Calculated properties

Formula  Symmetry  Functional  Remark  Result  expt.
LiNb3O8  P21/c  GGA-PBEsol  of the electrons alone, at long wavelengths  n 2.38; birefringence 0.107  -
B2 ScPd  -  r²SCAN+rVV10  -  cohesive energy (E_c) 5.23 eV atom⁻¹  -
scheelite HfGeO4  -  r²SCANh  -  V/N 10.3 Å^3/atom  volume 10.34 Å³/atom (diffraction)
cubic RbBH4  F-43m  r²SCAN+D4  -  elastic stiffness c33 37.3 GPa; elastic stiffness c44 5.9 GPa; elastic stiffness c66 5.9 GPa  -
CaC2-type KO2  -  SCAN  -  local spin moment on O 0.34 μ_B  -
Ti3GeC2 MAX phase  -  optB86b-vdW  -  elastic stiffness c33 339 GPa; elastic stiffness c44 139 GPa; elastic stiffness c66 135 GPa  -
Cu3Au-type PtCu3  -  GGA-PBE  -  enthalpy of formation -0.14 eV atom⁻¹  formation enthalpy -43.19 kJ/mol (powder, direct synthesis calorimetry)
FeOCl  Pmmn  HSE06+D3  -  isotropic shear modulus 26.9 GPa; E (polycrystalline average) 66.4 GPa; aggregate Poisson's ratio 0.236; elastic stiffness c11 160 GPa; elastic stiffness c12 57.3 GPa; elastic stiffness c13 12.7 GPa  -
LiCu3TiS4  P-43m  GGA-PBE  -  V/N 18.6 Å^3/atom  -
α-CuGaO2  -  HSE06+D3  without LO-TO splitting  top zone-centre optical mode 751 1/cm  highest zone-centre phonon 729 cm⁻¹ (rhombohedral delafossite, Raman spectroscopy)
Cs2In2(Te4O10)(TeO3)2  P-1  BEEF-vdW  -  unit cell dimension a 5.913 angstrom; lattice constant b 8.046 angstrom; unit cell dimension c 11.519 angstrom; lattice angle α 79.46 °; crystallographic angle β 89.49 °; lattice angle γ 70.45 °  -
chalcanthite (CuSO4·5H2O)  -  r²SCAN  -  V/N 8.5 Å^3/atom  volume 8.54 Å³/atom (100 K, diffraction)
bixbyite In2O3  Ia-3  HSE  -  ion-clamped dielectric constant 4.02  electronic permittivity 4.08 (single crystal)
Ba3Er2P4S16  Pbcn  LAK  -  unit cell dimension a 19.431 angstrom; lattice constant b 10.394 angstrom; unit cell dimension c 12.750 angstrom  a = 19.078, b = 10.241, c = 12.568 Å (293 K, diffraction, on the paper's own axes)
green phase BaY2CuO5  -  GGA-PBEsol  -  total (electronic + ionic) dielectric constant 21.1  static permittivity 9.4 (ceramic, microwave frequency)
MgCu2-type CeAl2  -  HSE  -  total magnetic moment per atom 0.43 μB per atom  -
chalcopyrite CuFeS2  -  GGA-PBE  -  unit cell dimension a 5.261 angstrom; unit cell dimension c 10.378 angstrom  a = 5.29 Å (chalcopyrite, 298 K)
corundum-type Mg4Nb2O9  -  RPBE  -  total (electronic + ionic) dielectric constant 15.8  static permittivity 12.4 (powder, microwave dielectric measurement)
lillianite (Pb3Bi2S6)  -  vdW-DF3-opt2  -  V/N 25.9 Å^3/atom  volume 25.89 Å³/atom (diffraction)
Heusler Co2FeSi  -  MACE-MPA-0 (a learned potential that was trained on PBE), at its own relaxed structure and not DFT's  -  enthalpy of formation -0.35 eV atom⁻¹  formation enthalpy -154 kJ/mol, or -0.398 eV/atom (powder, 298 K, high-temperature direct synthesis calorimetry)
orthorhombic Ba2SiO4  -  GGA-PBEsol  -  V/N 15.6 Å^3/atom  volume 15.84 Å³/atom (diffraction)
Nb2AlC MAX phase  -  BLYP  -  V/N 15.2 Å^3/atom  -
chalcopyrite MgSiP2  I-42d  r²SCANh  -  computed minimum direct band gap 2.08 eV  band gap 2.2 eV
YAP (YAlO3)  -  BLYP  of the electrons alone, at long wavelengths  n 2.00; birefringence 0.0344  refractive index 1.95 (298 K, Ce-activated), size of the birefringence 0.017 (single crystal, at 589 nm)